Formula, Space group, Case, Method, Calculated band gap [eV], expt.
YAlN2, "P3m1, No. 156", -, GGA-PBEsol, 1.8, -
3R-WSe2, "R3m, No. 160", -, HSE06@PBE, 1.4, WSe2 (P63/mmc): band gap = 1.23 eV
TaN, "P-62m, No. 189", +1.5% shear deformation between [11-20] and [1-100], PW91, 0.0, "unstrained TaN (ε, hexagonal, P-62m): band gap = 0 eV (a metal, no gap)"
zinc-blende HgSe, "F-43m, No. 216", -, revPBE+D3, 0.0, band gap = 0.0 eV (zero-gap material)
cubic AlP, -, "+1% equibiaxial strain in (001), other strain components zero", GW (G0W0@PBE), 2.3, "unstrained AlP (cubic, F-43m): band gap = 2.42 eV"
zinc-blende AlAs, -, -2.4% (110) biaxial strain, HSE06@PBE, 1.7, unstrained AlAs (F-43m): band gap = 2.16 eV (298 K)
NbFeSb half-Heusler, -, -, HSE, 1.3, "band gap = 0.51 eV (at an unstated temperature, from high-temperature transport measurements)"
Al3PAs2, "I-4m2, No. 119", -, WC, 1.3, -
rorisite (CaFCl), -, 4 GPa, GW (G0W0@PBEsol), 8.7, -
lonsdaleite Si, -, +2.25% shear deformation between [1-100] and [11-20], GW (G0W0@PBE), 0.6, "unstrained Si (4H, P63/mmc): optical gap = 1.2 eV (single crystal)"
LaNbSe4, "C2/c, No. 15", -, GGA-PBEsol, 0.0, -
zinc-blende BeS, -, 6 GPa, HSE, 3.9, BeS (F-43m) at ambient pressure: band gap = 5.5 eV
zinc-blende AlSb, -, uniaxial strain ε = +1.5% along [110], GW (G0W0@PBE), 1.6, "unstrained AlSb (F-43m): band gap = 1.63 eV (300 K, bulk)"
BN, F-43m, at 16 GPa, GW (G0W0@PBEsol), 6.1, "BN (cubic, F-43m) at ambient pressure: band gap = 6.0 eV"
antifluorite K2S, -, uniaxial strain ε = +1% along [111], GGA-PBE, 2.3, -
perovskite CsCdF3, -, -, GW (G0W0@PBE), 6.1, -
B2 HfRu, "Pm-3m, No. 221", -, MS2, 0.0, -
alpha-La, -, -, LDA+SOC, 0.0, "band gap = 0 eV (a metal, no gap)"
nickeline (NiAs), -, -, r²SCAN+rVV10, 0.0, "band gap = 0 eV (niccolite, metallic, no gap)"
half-Heusler TiCoSb, -, "+2.4% equibiaxial strain in (001), other strain components zero", GW (G0W0@PBE), 1.3, -
TiNb2B6, "R-3m, No. 166", -, r²SCAN, 0.0, -
zinc-blende CdS, "F-43m, No. 216", 1 GPa, GGA-PBE, 1.2, "CdS (sphalerite, F-43m) at ambient pressure: band gap = 2.4 eV"
GaBP2, P-4m2, "-1.5% biaxial strain in the (001) plane, other dimensions held", GGA-PBE, 0.1, -
NaInSe2, I4/mcm, -, HSE06@PBE, 2.1, -